DFT results

formula	space group	theory	result	experimental value
wurtzite aluminium nitride	-	r2SCAN+D3(BJ)	polycrystalline shear modulus in the Voigt-Reuss-Hill approximation 133.1 GPa; Hill Young's modulus EH 330.9 GPa; elastic tensor component C11 413.0 GPa; elastic tensor component C12 142.3 GPa; elastic tensor component C13 108.6 GPa; elastic tensor component C33 386.8 GPa	shear modulus = 126 GPa (ceramic, hot-pressed), Young's modulus = 340 GPa (ceramic, 98% AlN), C11 = 410.5 GPa (single crystal, 300 K), C12 = 140 GPa, C13 = 99 GPa (wurtzite, 298 K), C33 = 395 GPa (hexagonal, single crystal, 298 K)
Zr2Rh2BiSb	R3m	HSE06@PBE	calculated bandgap energy 1.21 eV	-